compound	space group	system	method	result	measured
Ga2LiRu	Fm-3m	-	PBEsol	ρ 7.673 g cm⁻³; nearest-neighbor distance averaged over all atoms 2.591 Å; a 5.983 Å; Li-site bond length averaged over the 8 nearest neighbours 2.591 Å	a = 6.077 Å (diffraction)
Cl6CsRbZr	F-43m	-0.8% strain applied along the [110] axis	PBE	ρ 2.920 g cm⁻³; nearest-neighbor distance averaged over all atoms 2.759 Å; shortest bond length from Cs to its first coordination sphere 3.723 Å; distance from cesium to the furthest atom in its first coordination sphere 3.758 Å; average Poisson strain 0.230 %	-
B20 cobalt monosilicide	-	under biaxial strain of +1.2% in the (001) plane	PBEsol	ρ 6.748 g cm⁻³; nearest-neighbor distance averaged over all atoms 2.302 Å; shortest bond length from Co to its first coordination sphere 2.302 Å; distance from cobalt to the furthest atom in its first coordination sphere 2.722 Å; out-of-plane strain normal to (001) -0.892 %	unstrained CoSi (B20, P213): density = 6.5 g/cm³
NbO6Sr2Ti	P4/mmm	-	PBE	ρ 5.330 g cm⁻³; nearest-neighbor distance averaged over all atoms 2.146 Å; a 4.004 Å; lattice constant c 8.005 Å; Nb-site bond length averaged over the 6 nearest neighbours 2.006 Å	-
tetragonal magnesium fluoride	-	-	PBEsol	ρ 3.166 g cm⁻³; nearest-neighbor distance averaged over all atoms 1.984 Å; a 4.625 Å; lattice constant c 3.055 Å; minimum pair distance r_min around Mg sites 1.984 Å	density = 3.177 g/cm³ (tetragonal, single crystal, 298 K), a = 4.62, c = 3.05 Å (rutile)
O8Si3Ti	C222	-	PBE	ρ 3.769 g cm⁻³; nearest-neighbor distance averaged over all atoms 1.804 Å; a 5.083 Å; lattice parameter b 8.857 Å; lattice constant c 5.091 Å; Si-site bond length averaged over the 6 nearest neighbours 1.808 Å	-
Y3Sc2InP6	P3m1	-	r²SCAN	ρ 4.288 g cm⁻³; nearest-neighbor distance averaged over all atoms 2.746 Å; a 3.922 Å; lattice constant c 19.11 Å; P-site bond length averaged over the 6 nearest neighbours 2.769 Å	-
Pb4Se5Sn	I-4m2	-	PBEsol	ρ 7.184 g cm⁻³; nearest-neighbor distance averaged over all atoms 2.890 Å; a 5.405 Å; lattice constant c 21.24 Å; Sn-site bond length averaged over the 4 nearest neighbours 2.826 Å	-
Ge3N8Si3	R3	-	PBEsol	ρ 4.712 g cm⁻³; nearest-neighbor distance averaged over all atoms 1.765 Å; a 9.374 Å; lattice constant c 5.755 Å; Si-site bond length averaged over the 4 nearest neighbours 1.760 Å	-
In6O	R-3m	-	r²SCAN	ρ 5.459 g cm⁻³; nearest-neighbor distance averaged over all atoms 2.377 Å; a 8.341 Å; lattice constant c 21.35 Å; first-shell ⟨d⟩ at the In site 2.849 Å	-
AlInPSb	Pmm2	-	PBE	ρ 4.373 g cm⁻³; nearest-neighbor distance averaged over all atoms 2.550 Å; a 4.245 Å; lattice parameter b 4.321 Å; lattice constant c 6.097 Å; P-site bond length averaged over the 4 nearest neighbours 2.539 Å	-
CoSiTi	Pnma	-	LDA	ρ 6.034 g cm⁻³; nearest-neighbor distance averaged over all atoms 2.353 Å; a 6.019 Å; lattice parameter b 3.651 Å; lattice constant c 6.757 Å; Ti-site bond length averaged over the 16 nearest neighbours 2.822 Å	a = 6.1 Å (powder, Guinier X-ray diffraction, on the paper's own axes)
AsGa4P2Sb	Pmm2	-	PBEsol	ρ 4.928 g cm⁻³; nearest-neighbor distance averaged over all atoms 2.420 Å; a 4.002 Å; lattice parameter b 8.009 Å; lattice constant c 5.652 Å; Ga-site bond length averaged over the 4 nearest neighbours 2.453 Å	-
La2MgPb	P6_3/mmc	-	PBEsol	ρ 7.012 g cm⁻³; nearest-neighbor distance averaged over all atoms 3.011 Å; a 5.303 Å; lattice constant c 9.906 Å; La-site bond length averaged over the 11 nearest neighbours 3.436 Å	-
I3KSr	P4/mbm	-	PBE	ρ 3.381 g cm⁻³; nearest-neighbor distance averaged over all atoms 3.367 Å; a 8.791 Å; lattice constant c 6.450 Å; I-site bond length averaged over the 2 nearest neighbours 3.260 Å	-
In2AlPSb2	I-4m2	-	PBEsol	ρ 4.969 g cm⁻³; nearest-neighbor distance averaged over all atoms 2.628 Å; a 4.370 Å; lattice constant c 18.59 Å; P-site bond length averaged over the 4 nearest neighbours 2.594 Å	-
Se6SnSrTi2	P4/mmm	-	PBE	ρ 5.123 g cm⁻³; nearest-neighbor distance averaged over all atoms 2.708 Å; a 5.010 Å; lattice constant c 10.02 Å; Se-site bond length averaged over the 2 nearest neighbours 2.505 Å	-
C3Si2Zr	P3m1	-	r²SCAN	ρ 4.129 g cm⁻³; nearest-neighbor distance averaged over all atoms 1.934 Å; a 3.233 Å; lattice constant c 16.29 Å; Zr-site bond length averaged over the 4 nearest neighbours 2.135 Å	-
MoNbSeTe3	P3m1	-	rev-vdW-DF2	ρ 7.274 g cm⁻³; nearest-neighbor distance averaged over all atoms 2.710 Å; a 3.533 Å; lattice constant c 13.74 Å; Nb-site bond length averaged over the 6 nearest neighbours 2.787 Å	-
CuPt-ordered As2GaIn	R3m	-	PBE	ρ 5.198 g cm⁻³; nearest-neighbor distance averaged over all atoms 2.539 Å; a 4.223 Å; lattice constant c 20.75 Å; As-site bond length averaged over the 4 nearest neighbours 2.590 Å	-
thallium hexachlorostannate	Fm-3m	-	r²SCAN	ρ 4.885 g cm⁻³; nearest-neighbor distance averaged over all atoms 2.688 Å; a 10.02 Å; Tl-site bond length averaged over the 12 nearest neighbours 3.544 Å	a = 9.99 Å (K2PtCl6 type (J1_1))
GeHf	P-3m1	-	PBE	ρ 10.18 g cm⁻³; nearest-neighbor distance averaged over all atoms 2.634 Å; a 3.522 Å; lattice constant c 7.624 Å; Hf-site bond length averaged over the 4 nearest neighbours 2.884 Å	-
ScAlO3	R32	-	PBEsol	ρ 3.959 g cm⁻³; nearest-neighbor distance averaged over all atoms 1.956 Å; a 5.068 Å; lattice constant c 13.57 Å; Al-site bond length averaged over the 6 nearest neighbours 1.952 Å	ScAlO3 (perovskite, Pnma): density = 4.28 g/cm³
LuTaO4	Pnc2	-	PBEsol	ρ 9.420 g cm⁻³; nearest-neighbor distance averaged over all atoms 1.956 Å; a 5.219 Å; lattice constant c 5.704 Å	LuTaO4 (phase not stated): density = 9.75 g/cm³